According to LDA, InGaSe2 (space group R3m) (+3% uniaxial strain along [1-100]) has an energy relative to the unstrained cell of 5.036 meV/atom and a uniaxial stress, positive in tension of 2.050 GPa. According to PBE, MnCo4B2Si (space group I4/mcm) has a volume of 10 Å³ per atom. At the PET-OMAD-S (machine-learned potential) level, InAgS2 (space group Ama2) shows a volume of 24 Å³ per atom. Experimentally, InAgS2 (R-3m) has a volume of 19.76 Å³/atom (diffraction). At the PBEsol level, Al4HfTiO10 (space group Amm2) (+2.4% biaxial strain in the (001) plane) (remark: doubtful) shows a mean electron effective mass of 3.55 electron masses. At the GW (G0W0 from PBE) level, Al3P2As (space group Imm2) (uniaxial strain ε = -2.25% along [001]) shows a computed smallest direct gap of 2.313 eV. According to SevenNet-l3i5 (machine-learned potential), In4P2AsSb (space group Pmm2) (remark: without LO-TO splitting) has a highest zone-center phonon frequency of 318 cm⁻¹. At the PBE level, LuLaO3 (space group P3m1) (uniaxial strain ε = -0.8% along [0001]) shows a volume of 15 Å³ per atom. At the revTPSS level, Ti8N5 (space group P-4m2) (+1.5% equibiaxial strain in (100)) shows a computed band gap of 0.0 eV. At the LDA level, TaNbO5 (space group Pm) (+2% uniaxial strain along [001], other dimensions held) (remark: doubtful) shows a mean electron effective mass of 0.70 electron masses. According to optB88-vdW, Al3Sb2As (space group I-4m2) has a bulk modulus of 55 GPa. At the PBE level, TaNbP2 (space group P3m1) shows a volume of 20 Å³ per atom. According to Stillinger-Weber (force field), HgCdS2 (space group P3m1) has a volume of 25 Å³ per atom. According to MEAM (force field), Al3Co (space group Pm-3m) (+3% strain along the [111] axis, no transverse cell relaxation) has a lowest optical phonon at the zone centre (negative if imaginary) of 162.6 cm⁻¹. At the PBEsol level, Pd2Au (space group Cmcm) shows a volume of 15 Å³ per atom. At the vdW-DF2 level, Hf3Si3N8 (space group P-6) (remark: doubtful: it includes the strain energy of another functional's geometry) shows a formation energy of -1.4 eV per atom. According to PBE, Si5Ge4Sn (space group R3m) has a lattice constant a of 4.018 Å, a lattice constant c of 49.48 Å, a density of 3.957 g/cm³, a mean distance to the nearest neighbour of 2.430 Å, a shortest distance from Si to its first shell of neighbours of 2.368 Å and a longest distance from Si to its first shell of neighbours of 2.448 Å. At the PBE level, Al3In2Sc3N8 (space group Cm) (+1.5% equibiaxial strain in (010)) shows a longest distance from In to its first shell of neighbours of 2.400 Å and a strain normal to the (010) plane of -1.298 %. According to PBE, AuCu3-type Pd3Sc has an elastic constant C44 of 84.15 GPa, a Poisson's ratio (Hill average) of 0.314, a longitudinal speed of sound in a polycrystal of 4.957 km/s, a transverse speed of sound in a polycrystal of 2.580 km/s and an elastic Debye temperature of 340.1 K. At the PBE level, VSe (space group P63/mmc) (remark: not the ground state) shows a net magnetic moment of 1.1 μB per atom. According to GFN1-xTB (tight binding), Ge7Si5 (space group Cm) has a hole mass (harmonic mean over directions) of 0.151 m_e. According to PET-OMat-S (machine-learned potential), RhMnSb6 (space group C2/m) (remark: without LO-TO splitting) has a highest zone-center phonon frequency of 249 cm⁻¹. At the PET-OMat-S (machine-learned potential) level, TaNb2C3 (space group P-6m2) (on the lattice of TaNb2N3) shows a bulk modulus of 341 GPa. At the optB88-vdW level, MoSeTe (space group P-3m1) shows a lowest optical phonon at the zone centre (negative if imaginary) of 18.50 cm⁻¹. According to LDA, ZnCdSeTe (space group Pmm2) has a lattice constant a of 4.212 Å, a lattice constant b of 4.264 Å, a lattice constant c of 6.039 Å, a density of 5.885 g/cm³ and a mean distance to the nearest neighbour of 2.535 Å.